- AsCa3O8P (R3m), +3% uniaxial strain along [11-20], other dimensions held: PBEsol calculated band gap 4.17 eV
- AsMnNa (P4/nmm), -2.4% biaxial strain in the (110) plane: LDA volume 17.6 Å³/atom [experiment: unstrained AsMnNa (P4/nmm): volume 20.87 Å³/atom (diffraction)]
- C2CoLu2Pt (Pmmm): PBE density of states within about 0.2 eV of the Fermi level 0.493 states/eV per atom
- AsClV (Amm2), -2.4% uniaxial strain along [001]: PBE+D3(BJ) volume 17.6 Å³/atom
- SeSn, atomically thin sheet, on the lattice of GeSe: HSE03 electron affinity 3.02 eV
- HgSeTe2Zn2 (P3m1), -3.6% biaxial strain in the (0001) plane, other dimensions held: Stillinger-Weber (force field) (remark: without LO-TO splitting) highest zone-center phonon 327 cm-1
- delta-NTi: PBE volume 9.6 Å³/atom [experiment: volume 9.49 Å³/atom (diffraction)]
- beta-I2Pt (P2_1/c), +4.5% shear strain between [100] and [010]: PBE0@PBE calculated smallest direct gap 2.347 eV
- AlN2Y (R3m): rev-vdW-DF2 electron effective mass 0.25 m_e
- Al3IrMn3Sn (P-6m2), -1.6% biaxial strain in the (0001) plane: PBE lattice constant a 5.299 Å, lattice constant c 4.604 Å, density 8.257 g/cm³, mean distance to the nearest neighbour 2.617 Å, shortest distance from Ir to its first shell of neighbours 2.650 Å, longest distance from Ir to its first shell of neighbours 2.759 Å
- AsGaInP (Pmm2): r2SCAN (remark: doubtful: it includes the strain energy of another functional's geometry) formation energy -0.40 eV/atom
- Cd5S3Se2 (R3m), -1.5% biaxial strain in the (11-20) plane: r2SCAN calculated smallest direct gap 1.216 eV
- GeSiSn2 (P3m1): PET-MAD-S 1.6 (machine-learned potential) volume 28.2 Å³/atom
- KS2Y (R-3m), +1.5% uniaxial strain along [11-20]: WC volume 25.3 Å³/atom [experiment: unstrained KS2Y (R-3m): volume 25.54 Å³/atom (293 K, diffraction)]
- Ge2In2S5, atomically thin sheet: PBEsol calculated band gap 0.60 eV
- FeMnNi (P3m1), +5.4% shear strain between [0001] and [1-100]: MEAM (force field) energy relative to the unstrained cell 5.162 meV/atom, shear stress 2.728 GPa
- Al4As3Sb (Cm), +4.5% biaxial strain in the (010) plane, other dimensions held: HSE06@PBE calculated smallest direct gap 1.046 eV
- AlCu2InO4 (C2/m): LDA calculated smallest direct gap 1.332 eV
- BP (P6_3/mmc): rev-vdW-DF2 formation energy -0.02 eV/atom [experiment: BP (phase not stated): formation enthalpy -27.6 kcal/mol (298 K, crystalline, fluorine bomb calorimetry)]
- Al2AsInSb2 (Cm): PET-OMAD-S (machine-learned potential) volume 28.5 Å³/atom
- C2Ge2PbSi3 (P3m1): r2SCAN (remark: doubtful: it includes the strain energy of another functional's geometry) formation energy 0.21 eV/atom
- CuO2 (Cmcm), at 5 GPa: r2SCAN+D3(BJ) density of states within about 0.2 eV of the Fermi level 0.792 states/eV per atom
- soda niter (NNaO3), -1% biaxial strain in the (0001) plane: PBE+D3 (remark: without LO-TO splitting) highest zone-center phonon 1349 cm-1 [experiment: NNaO3 (R-3c): highest zone-centre phonon 1384 cm⁻¹ (powder, film, micro-Raman)]
- AgAuNi4Sn2 (P4/mmm), +0.75% biaxial strain in the (001) plane: PBE lattice constant a 4.407 Å, lattice constant c 6.134 Å, density 10.83 g/cm³, mean distance to the nearest neighbour 2.683 Å, shortest distance from Ni to its first shell of neighbours 2.680 Å, longest distance from Ni to its first shell of neighbours 2.689 Å